Calculated properties

Compound & Symmetry & System & Functional & Remark & Cell volume per atom [Å3/atom] & experiment \\
\hline
RbBiS$_2$ (rubidium bismuth sulfide) & R3m, rhombohedral & - & PBEsol & - & 28.1 & - \\
Al$_4$SiC$_4$ & P6$_3$mc, hexagonal & uniaxial [11$\bar{2}$0] strain of +2.25% & PET-OMat-S (machine-learned potential) & - & 11.5 & unstrained Al4SiC4 (P63mc): volume = 11.20 Å³/atom (298 K, diffraction) \\
ordered In$_{0.875}$Al$_{0.125}$Sb & F$\bar{4}$3m, cubic & - & PBEsol & - & 33.9 & - \\
half-Heusler TiCoSb & - & +1.6% (001) biaxial strain & r2SCAN & - & 17.1 & - \\
In$_2$C (indium carbide) & P6$_3$/mmc, hexagonal & - & HSE06 & - & 18.7 & - \\
MoB$_3$ (molybdenum boride) & R$\bar{3}$m, rhombohedral & - & CHGNet 0.3.0 (machine-learned potential) & - & 9.3 & - \\
Cs$_2$NaZnF$_6$ (cesium sodium zinc fluoride) & Fm$\bar{3}$m, cubic & under 4 GPa pressure & HSE06 & - & 15.6 & - \\
BiIn$_2$SbTe$_6$ & Pm, monoclinic & - & LDA & - & 31.0 & - \\
NaCdIrH$_6$ (sodium cadmium iridium hydride) & F$\bar{4}$3m, cubic & under 2.5 GPa pressure & r2SCAN & - & 9.0 & - \\
Ba$_5$CaSr$_2$Ta$_4$O$_{18}$ & P$\bar{6}$, hexagonal & - & MACE-MPA-0 (machine-learned potential) & - & 16.8 & - \\
intermetallic Mg$_3$Y$_2$Sc & P4/mmm, tetragonal & - & r2SCAN & - & 26.3 & - \\
Ga2AlN2As & P3m1 & - & HSE06 & - & 14.4 & - \\
RbCaH$_2$F & P4/mmm, tetragonal & uniaxial [100] strain of +1.6% & PET-MAD-S 1.6+D3(BJ) (machine-learned potential) & - & 18.0 & - \\
MoPt2-type VPt$_2$ & - & +1% (001) biaxial strain & MEAM (force field) & - & 14.5 & unstrained VPt2 (Immm): volume = 14.39 Å³/atom (diffraction) \\
As$_2$Se$_3$ & Pnma, orthorhombic & - & rVV10 & - & 25.8 & As2Se3 (P21/c): volume = 25.93 Å³/atom (diffraction) \\
CuSnO$_2$ (copper tin oxide) & P6$_3$/mmc, hexagonal & - & LDA & doubtful & 12.5 & - \\
In5AlP6 & P3m1 & - & LDA & - & 23.8 & - \\
Ti2VB2 & P4/mbm & - & HSE06 & - & 10.9 & - \\
ZnSe (zinc selenide) & Pmmn, orthorhombic & - & PET-OMat-S (machine-learned potential) & - & 25.8 & ZnSe (F-43m): volume = 22.55 Å³/atom (diffraction) \\
TiVTaS$_6$ (titanium vanadium tantalum sulfide) & P3m1, trigonal & - & r2SCAN+D3(BJ) & - & 18.6 & - \\
YCuP (yttrium copper phosphide) & P$\bar{6}$2m, hexagonal & - & PET-OMat-S (machine-learned potential) & - & 17.3 & - \\
intermetallic MgHfIrAl & F$\bar{4}$3m, cubic & - & rSCAN & - & 16.3 & - \\
K$_2$GaF$_5$ (potassium gallium fluoride) & P4/mmm, tetragonal & - & PBEsol & - & 17.0 & - \\
Ba$_2$SnPbO$_6$ (barium tin lead oxide) & C2/m, monoclinic & uniaxial [100] strain of +1% & PBEsol & - & 14.9 & - \\
V$_5$Si (vanadium silicide) & Cmmm, orthorhombic & - & HSE12s & - & 12.8 & - \\
intermetallic Pt$_5$In & P$\bar{6}$2m, hexagonal & -0.8% (0001) biaxial strain & vdW-DF-cx & - & 15.7 & - \\
BeHgS$_2$ (beryllium mercury sulfide) & I$\bar{4}$2d, tetragonal & - & PET-MAD-S 1.6+D3(BJ) (machine-learned potential) & - & 18.9 & - \\
Cs$_2$LiInCl$_6$ (cesium lithium indium chloride) & P$\bar{3}$m1, trigonal & - & PET-OMat-S (machine-learned potential) & - & 30.9 & Cs2LiInCl6 (R-3m): volume = 28.02 Å³/atom (diffraction) \\
intermetallic ZrAuSn$_2$ & P4/mmm, tetragonal & - & PBEsol & - & 20.7 & - \\
CuZn2WAs4 & I-42m & - & vdW-DF2 & - & 25.3 & - \\
LuSc2N & R-3m & - & MACE-MPA-0 (machine-learned potential) & - & 19.6 & - \\
SiS$_2$ & Pna2$_1$, orthorhombic & - & PET-MAD-S 1.6 (machine-learned potential) & - & 22.1 & SiS2 (I-42d): volume = 21.34 Å³/atom (diffraction) \\